Simulation summary

Within PBEsol, N1 O1 Y8 (space group No. 5) ((010) plane strained biaxially by +3%) is found to have a density of states within about 0.2 eV of the Fermi energy of 1.302 states/eV per atom, an E(ε) − E(0) of 8.573 meV atom⁻¹ and an average in-plane normal stress (+ tensile, − compressive) of 1.566 GPa. Within r2SCAN, ordered Ga0.5Al0.5As0.75Sb0.25 (space group No. 160) (constrained to the Ga2Al2P3Sb lattice) is found to have a theoretical E_g^dir of 0.701 eV. Measurements on unstrained Ca3SiO (Pnma) find a band gap of 0.87 eV (powder, diffuse reflectance). Within HSE06, orthorhombic antiperovskite Ca3SiO (space group No. 62) (+1% biaxial (010) strain at constant perpendicular cell length) is found to have a theoretical E_g^dir of 0.637 eV, an E(ε) − E(0) of 1.865 meV atom⁻¹ and an average in-plane normal stress (+ tensile, − compressive) of 1.540 GPa. O1 Sc2 Ti1 (space group No. 194) (constrained to the Sc2ZrO lattice) was studied in PBEsol, where its theoretical bandgap equals 0.00 eV. Co1 Pd3 (space group No. 65) was studied in MS0 (remark: doubtful: the cell isn't fully relaxed), where its cell volume per atom equals 13.8 Å3/atom. As2 S1 Se2 (space group No. 166) (at 8 gigapascals) was studied in r²SCAN+D3(BJ), where its dilatation ΔV/V equals -11.94 %. When Sr2IrO4 (I41/acd) is measured, the saturation moment per atom is 0.0071 μB (polycrystal, 5 K, weak ferromagnet, value at 70 kOe, magnetometry). Sr2IrO4 (space group P2/m) was studied in optB88-vdW, where its magnetic moment equals 0.14 μB per atom. Within PET-MAD-S 1.6 (machine-learned potential), Hg3Be5S7Se (space group P3m1) is found to have a cell volume per atom of 18.6 Å3/atom. Within r2SCAN, NaCaP (space group F-43m) is found to have a strong optical absorption onset E_onset at 10 μm⁻¹ of 2.566 eV, a reflectance R at λ = 589 nm of 22.80 %, a real part of the complex refractive index at 589 nm of 2.828, a k at 589 nm of 0.002, a real part of the complex refractive index at 193 nm of 1.093 and a k at 193 nm of 1.680. Sc2FeGa4Sn2 (space group I4/mmm) (+1.5% biaxial strain in the (001) plane) was studied in HSE06, where its density of states within about 0.2 eV of the Fermi energy equals 0.209 states/eV per atom. H-phase Ti2AlC (-3% uniaxial strain parallel to [1-100]) was studied in HSE06, where its density of states within about 0.2 eV of the Fermi energy equals 0.243 states/eV per atom, its E(ε) − E(0) equals 13.44 meV atom⁻¹ and its σ (uniaxial, tension positive) equals -10.34 GPa. Ag6 Ge2 O7 (space group No. 4) (-2% uniaxial strain parallel to [001]) was studied in HISS, where its theoretical bandgap equals 1.98 eV. Within r2SCAN, Ag7 F31 Zr6 (space group No. 148) (-0.5% uniaxial strain parallel to [11-20]) is found to have a theoretical bandgap of 3.27 eV. Cl1 I5 K2 Na4 (space group No. 12) (+1.2% shear, axes [010] and [001]) was studied in PBEsol, where its hole effective mass (harmonic mean over directions) equals 0.895 m0, its E(ε) − E(0) equals 0.116 meV atom⁻¹ and its shearing stress equals 0.095 GPa. NiAl3 (space group P63/mmc) was studied in HSE06, where its cell volume per atom equals 14.2 Å3/atom. H7 N3 O2 Si2 (space group No. 2) was studied in HSE06+D3(BJ), where its cell volume per atom equals 10.6 Å3/atom. Within PBEsol, Co2 Mn3 Ni7 (space group No. 47) (at 8 gigapascals) is found to have an a-axis length of 3.424 Å, a b of 3.460 Å, a c of 10.39 Å, a theoretical density of 9.354 g/cm³, an average distance from each atom to its closest neighbor of 2.428 Å and a smallest first-neighbour distance of manganese of 2.419 Å. ZrMo2O8 (space group C2/m) was studied in TASK, where its CBM effective mass equals 1.04 m0. Mo1 Nb2 Re1 Se8 (space group No. 156) was studied in r2SCAN, where its theoretical bandgap equals 0.00 eV. Ba2 In1 P2 (space group No. 36) was studied in PET-OMat-S (machine-learned potential), where its ΔE_f equals -0.80 eV per atom. Within HSE06, Au1 Ga1 O1 S1 (space group No. 14) is found to have a theoretical E_g^dir of 3.150 eV and a median optical transition energy of 6.899 eV. Within r2SCAN, Au2 Sc2 Zn3 (space group No. 12) ((100) plane strained biaxially by -1.2%) is found to have an a-axis length of 9.609 Å, a b of 4.291 Å, a c of 6.300 Å, a theoretical density of 9.249 g/cm³, an average distance from each atom to its closest neighbor of 2.620 Å and a smallest first-neighbour distance of zinc of 2.450 Å. Within SevenNet-0 (machine-learned potential), Cr1 P2 Ru1 (space group No. 26) is found to have a VRH shear modulus G of 61.27 GPa, a Young's modulus (Voigt–Reuss–Hill average) of 161.0 GPa, a VRH Poisson's ratio of 0.314, a polycrystalline longitudinal sound velocity of 5.653 km/s, a transverse wave speed c_T in a polycrystalline solid of 2.945 km/s and a Θ_D (elastic) of 421.2 K. Within MACE-MPA-0 (machine-learned potential), ordered Rb2Al2.5In0.5 (space group No. 44) ((001) plane strained biaxially by -1%) is found to have an E(ε) − E(0) of 0.870 meV atom⁻¹ and an average in-plane normal stress (+ tensile, − compressive) of -0.426 GPa. alpha-vanadia was studied in TASK, where its CBM effective mass equals 2.82 m0. Within PBEsol, silver antimony telluride (space group No. 65) (constrained to the AuSbTe2 lattice) is found to have an average distance from each atom to its closest neighbor of 2.909 Å and a mean distance between the silver site and the 6 closest atoms of 2.914 Å. ordered ZrIn0.5Al0.375Ga0.125 (space group No. 139) was studied in r2SCAN, where its a-axis length equals 6.147 Å, its c equals 17.37 Å, its theoretical density equals 6.781 g/cm³ and its average distance from each atom to its closest neighbor equals 2.979 Å. Within PET-OMat-S (machine-learned potential), Hf2 Ni2 Pd2 Sb4 Ti1 (space group No. 6) (at 4 gigapascals) is found to have a cell volume per atom of 18.8 Å3/atom. Mg1 N1 Ni1 (space group No. 123) was studied in vdW-DF2, where its C33 equals 441.7 GPa, its C44 equals 39.09 GPa, its VRH Poisson's ratio equals 0.287, its polycrystalline longitudinal sound velocity equals 6.787 km/s, its transverse wave speed c_T in a polycrystalline solid equals 3.708 km/s and its Θ_D (elastic) equals 531.9 K. Within PET-OMat-S (machine-learned potential), Hg1 Sn1 Zr2 (space group No. 123) is found to have a C44 of 57.57 GPa, a VRH Poisson's ratio of 0.350, a polycrystalline longitudinal sound velocity of 3.888 km/s, a transverse wave speed c_T in a polycrystalline solid of 1.865 km/s and a Θ_D (elastic) of 223.2 K. Ba3Zn2Sn4 (space group C2/m) (+1% biaxial strain in the (001) plane) was studied in r2SCAN, where its cell volume per atom equals 33.4 Å3/atom. Within MACE-MPA-0 (machine-learned potential), C4 Nb1 Si1 Zr2 (space group No. 156) is found to have a C44 of 26.14 GPa, a VRH Poisson's ratio of 0.399, a polycrystalline longitudinal sound velocity of 6.275 km/s, a transverse wave speed c_T in a polycrystalline solid of 2.578 km/s and a Θ_D (elastic) of 355.8 K.